{"formula": "Al4C2Si", "sg": "R3m, #160", "xc": "r2SCAN", "DOS near E_F (about ±0.2 eV) [states/eV per atom]": 0.377}
{"formula": "WZrSi4", "sg": "C2/m, #12", "xc": "PET-MAD-S 1.6 (machine-learned potential)", "arithmetic mean of the Voigt and Reuss shear moduli [GPa]": 97.10, "Hill Young's modulus E_H [GPa]": 237.3}
{"formula": "Cu2Ni", "sg": "Fm-3m, #225", "xc": "PBEsol", "volume per atom [Å³/atom]": 13.0}
{"formula": "Cu3Co", "sg": "Cmmm, #65", "case": "uniaxial strain ε = +1% along [100]", "xc": "PBE", "total magnetic moment per atom [μ_B/atom]": 0.32}
{"formula": "TiAl2", "sg": "Cmmm", "xc": "PBE", "volume per atom [Å³/atom]": 15.9, "experiment": "volume = 16.09 Å³/atom (diffraction)"}
{"formula": "Ga2AlB3N6", "sg": "R3", "case": "at 3 GPa", "xc": "rev-vdW-DF2", "volume per atom [Å³/atom]": 10.5}
{"formula": "In2NAs", "sg": "R3m, #160", "xc": "PBE", "DOS near E_F (about ±0.2 eV) [states/eV per atom]": 0.203, "Fermi-surface average of v_F [10⁵ m/s]": 3.433}
{"formula": "antifluorite magnesium stannide", "sg": "Fm-3m, #225", "case": "at p = 3 GPa", "xc": "PBEsol", "remark": "without LO-TO splitting", "top zone-centre optical mode [1/cm]": 256, "experiment": "Mg2Sn (antifluorite, Fm-3m) at ambient pressure: highest zone-centre phonon = 221 cm⁻¹ (ceramic, 300 K, Raman spectroscopy)"}
{"formula": "In2WO6", "sg": "P42/mnm", "case": "-1% biaxial strain in the (001) plane", "xc": "HSE06+D3(BJ)-ATM", "theoretical E_gap [eV]": 2.94}
{"formula": "Cd2Ti", "sg": "P63/mmc, #194", "case": "cell parameters taken from TiZn2", "xc": "PBE", "near-E_F spin polarization [%]": -23.71}
{"formula": "lead monoxide", "case": "freestanding sheet, cell parameters taken from SnO", "xc": "PBE", "ionization potential [eV]": 4.81}
{"formula": "ordered Mo0.25W0.75Se2", "case": "freestanding sheet, +2% equibiaxial in-plane strain", "xc": "LAK", "ionization potential [eV]": 5.43}
{"formula": "TiNb3O8", "sg": "Cmmm, #65", "case": "uniaxial strain ε = -3% along [010]", "xc": "r2SCAN", "DOS near E_F (about ±0.4 eV) [states/eV per atom]": 0.429, "strain energy [meV/atom]": 16.07, "σ_uniaxial (tensile > 0) [GPa]": -14.30}
{"formula": "ordered Cd0.5Zn0.5O", "sg": "R3m, #160", "case": "biaxially strained by +0.5% in the (11-20) plane", "xc": "PBE", "strain energy [meV/atom]": 0.315, "average in-plane stress (tensile positive) [GPa]": 0.800}
{"formula": "ordered Hf0.6Zr0.4S0.6Se1.4", "sg": "P3m1, #156", "case": "biaxially strained by -0.75% in the (0001) plane", "xc": "rVV10", "theoretical E_gap [eV]": 0.16}
{"formula": "Sn2ZrTiO6", "sg": "R3m", "xc": "MACE-MPA-0 (machine-learned potential)", "arithmetic mean of the Voigt and Reuss shear moduli [GPa]": 20.06, "Hill Young's modulus E_H [GPa]": 56.32, "ΔE (vs. Amm2 phase) [meV/atom]": -5.74, "Voigt-Reuss-Hill Poisson ratio ν_VRH": 0.404, "longitudinal wave speed c_L in a polycrystal [km s⁻¹]": 4.763, "isotropic aggregate V_S [km s⁻¹]": 1.916}